With DFT-r2SCAN, we obtain for tetragonal HfNi4S4 in I-42m ((110)-plane biaxial strain: +1%) a density of states N(E) averaged over approximately E_F ± 0.2 eV of 0.850 states/eV per atom, a strain-induced change in total energy of 1.343 meV per atom and an avg. in-plane stress (+ = tension) of 1.295 GPa. With DFT (LDA), we obtain for Hf2MoCd in P4/mmm a density of states N(E) averaged over approximately E_F ± 0.2 eV of 0.738 states/eV per atom and an average band velocity magnitude at E_F of 3.920 10⁵ m/s. Calculations on TaVCo6 in Pmm2 with OFR2 (remark: doubtful) yield a density of states N(E) averaged over approximately E_F ± 0.2 eV of 0.949 states/eV per atom, a spin polarization near E_F of -40.97 % and a largest local magnetic moment (spin contribution) of 1.172 μ_B. Calculations on orthorhombic AuPd3 in Cmmm (at 6 GPa) with DFT-PBEsol yield a density of states N(E) averaged over approximately E_F ± 0.2 eV of 1.447 states/eV per atom and an average band velocity magnitude at E_F of 2.854 10⁵ m/s. Calculations on Mo3As in Pm-3n with SOGGA (remark: doubtful) yield a density of states N(E) averaged over approximately E_F ± 0.2 eV of 0.549 states/eV per atom. With DFT-r2SCAN, we obtain for monoclinic K4Au4SnPb in C2 a density of states N(E) averaged over approximately E_F ± 0.2 eV of 0.258 states/eV per atom. With MS0, we obtain for ScRhGeAl4 in P4/mmm a density of states N(E) averaged over approximately E_F ± 0.2 eV of 0.365 states/eV per atom. Calculations on B19 MoRh ((100)-plane biaxial strain: +2%) with vdW-DF3-opt2 yield a density of states N(E) averaged over approximately E_F ± 0.2 eV of 0.874 states/eV per atom and an average band velocity magnitude at E_F of 4.545 10⁵ m/s. Calculations on Cs2TaCl6 in P-3m1 with MS-PBEl yield a density of states N(E) averaged over approximately E_F ± 0.2 eV of 1.446 states/eV per atom. Calculations on ZrTi2MoZn2 in Cmmm (+3% uniaxial strain along [001]) with DFT (LDA) yield a density of states N(E) averaged over approximately E_F ± 0.2 eV of 0.919 states/eV per atom. With SCAN, we obtain for cubic HCl in Fm-3m (at 1.5 GPa) a density of states N(E) averaged over approximately E_F ± 0.2 eV of 0.285 states/eV per atom and an average band velocity magnitude at E_F of 3.024 10⁵ m/s. Calculations on orthorhombic CoNi in Pmma with DFT-r2SCAN yield a density of states N(E) averaged over approximately E_F ± 0.2 eV of 0.627 states/eV per atom, an average band velocity magnitude at E_F of 3.965 10⁵ m/s, a spin polarization near E_F of -58.35 %, a largest local magnetic moment (spin contribution) of 2.025 μ_B and an orbital moment m_orb of the most strongly magnetic element of 0.076 μ_B. Measurements on CoNi (alloy, Fm-3m) find an ordered moment of 1.8 μB (for Co, neutron diffuse scattering).